Computed values

At the r2SCAN+D3(BJ) level, Ga-site Pb (Pb(Ga)) (4-fold site) in Ga2Se3 (gallium(III) selenide) [C2/m] (1 in 12) shows a calculated maximum bandgap in the neighbourhood of the Fermi energy of 1.524 eV and a calculated energy gap between occupied and unoccupied states of 0.000 eV. As measured, undoped Ga2Se3 (phase not stated) has a band gap of 1.9 eV.
According to BEEF-vdW, chalcopyrite copper aluminum disulfide has a calculated maximum bandgap in the neighbourhood of the Fermi energy of 1.969 eV and a calculated energy gap between occupied and unoccupied states of 1.969 eV. Experiment gives it a band gap of 3.5 eV (optical absorption and thermoreflectance).
At the DD-RSH-CAM level, a neutral Te vacancy (V(Te)) in Hg2TeBr3 [P21/c] (24-atom cell) shows a calculated maximum bandgap in the neighbourhood of the Fermi energy of 2.932 eV and a calculated energy gap between occupied and unoccupied states of 2.932 eV. Experiment gives undoped Hg2TeBr3 (P21/c) a band gap of 2.03 eV (optical absorption edge).
According to HSE12s, Cu2CdSiS4 [Pmn21] has a calculated maximum bandgap in the neighbourhood of the Fermi energy of 2.576 eV and a calculated energy gap between occupied and unoccupied states of 2.576 eV. Experimentally, Cu2CdSiS4 (Pmn21) has a band gap of 2.45 eV (wurtz-stannite, 300 K, indirect).
At the r2SCAN0 level, LaTaO4 [Cmc21] shows a calculated maximum bandgap in the neighbourhood of the Fermi energy of 6.078 eV and a calculated energy gap between occupied and unoccupied states of 6.078 eV.
At the HSE06 level, Sn-site Ni (Ni(Sn)) in chalcopyrite cadmium tin phosphide [I-42d] (1 in 8) shows a calculated maximum bandgap in the neighbourhood of the Fermi energy of 0.498 eV and a calculated energy gap between occupied and unoccupied states of 0.000 eV. Measurements on undoped CdSnP2 (I-42d) find a band gap of 1.17 eV.
According to DD-RSH-CAM, alpha-rubidium azide has a calculated maximum bandgap in the neighbourhood of the Fermi energy of 7.804 eV and a calculated energy gap between occupied and unoccupied states of 7.804 eV.
At the HSE06 level, P-site S (S(P)) in BaSrAg2P2 [P-3m1] (1 in 8) shows a calculated maximum bandgap in the neighbourhood of the Fermi energy of 0.604 eV and a calculated energy gap between occupied and unoccupied states of 0.000 eV.